Computed values

| Formula | Symmetry | System | Theory | Result | experiment |
|---|---|---|---|---|---|
| Cd2TeS | R3m | - | r²SCAN+rVV10 | volume 29.6 Å³/atom | - |
| Al2Pd5Y | I4/mmm | (100) surface | r²SCAN+rVV10 | work function 4.39 eV | - |
| Ga9Cu2Y3 | Immm | - | r2SCAN | density 6.80 g/cm³; energy above competing phases 17 meV/atom; cohesive energy 3.80 eV/atom; states at Fermi level 0.38 per eV per atom | - |
| reidite (ZrSiO4) | I4_1/a | - | r²SCAN+rVV10 | bulk modulus 252 GPa | ZrSiO4 (I41/amd): bulk modulus 229.3 GPa (single crystal, 295 K, Voigt-Reuss-Hill average of measured adiabatic elastic constants) |